First-principles data

When GaAl3SbPAs2 (Imm2) (Imm2 order with 100% unlike pairs) is calculated with PET-MAD-S 1.6+D3(BJ) (machine-learned potential), the longitudinal sound speed in the polycrystalline material is 5.411 km/s, the aggregate shear-wave velocity VS is 3.097 km/s and the Debye temperature derived from elastic moduli is 358.0 K. When Si₃GeC₄ (Amm2) (3 GPa) is calculated with MACE-MPA-0 (machine-learned potential), the mean atomic volume is 11.3 Å³ per atom. When a 2D sheet of cadmium(II) bromide (uniaxially strained in-plane by +1%, normal to a shortest lattice vector) is calculated with LDA, the CBM depth below vacuum is 4.14 eV. When Ni₂Pd₆Ta (C2/m) is calculated with GGA-PBEsol, the mean atomic volume is 13.9 Å³ per atom. We ran SevenNet-0 (machine-learned potential) on Y₄C₂SeS (R3m) and found that its mean atomic volume is 19.9 Å³ per atom. We ran MACE-MPA-0 (machine-learned potential) on CdPrKSe₃ (Cmcm) (remark: without LO-TO splitting) and found that its highest-frequency Γ mode without LO–TO splitting is 196 cm^-1. When H₆SeSBr₂ (R3m) ((0001) biaxial strain, ε∥ = +1%, ε⊥ = 0) is calculated with r²SCAN+D3(BJ) (remark: doubtful: it relaxed to a cell whose proportions differ from the given one's by over 8%), the CBM effective mass is 0.53 mₑ. When WVB₄ (Pmmm) (uniaxial strain ∥ [100]: -2%) is calculated with r²SCAN, the largest W–ligand distance in the first coordination shell is 2.375 Å and the average lateral strain is 0.502 %. When GaZnCuSe₃ (P1) (ordered Cm structure with 71% unlike-atom pairs) is calculated with r²SCAN, the lattice parameter along the a axis is 3.973 Å, the cell length b is 5.633 Å, the lattice parameter c is 6.871 Å, the crystallographic density Dx is 5.436 g/cc and the avg. NN distance rNN is 2.404 Å. We ran GGA-PBEsol on Rh₈Ge (I4/mmm) and found that its N(E) within ~0.2 eV of EF is 1.464 states/eV per atom. We ran LDA on bismuth monotelluride (Fm-3m) and found that its mean atomic volume is 31.8 Å³ per atom. Measurements on it find a volume of 33.85 Å³/atom (diffraction). We ran Tersoff (force field) on Si₂Ge₃ (R3m) (3 GPa) and found that its mean atomic volume is 20.8 Å³ per atom. We ran r²SCAN on Si3CSe8 (C2) and found that its ΔEf is -0.12 eV/atom. We ran Stillinger-Weber (force field) on Hg₅CdS₂Se₄ (P1) and found that its mean atomic volume is 27.0 Å³ per atom. We ran r²SCAN on Cu₂BiLaO₄ (P-3m1) and found that its directional harmonic mean hole mass ⟨1/mh*⟩⁻¹ is 2.317 mₑ, its GH is 23.06 GPa, its modulus of elasticity (Hill average) is 64.65 GPa, its C11 is 154.1 GPa and its C12 is 71.77 GPa. When Al₅Co₄Ta (P4/mmm) (biaxially strained by -0.5% in the (001) plane) is calculated with HSE, the mean atomic volume is 12.1 Å³ per atom.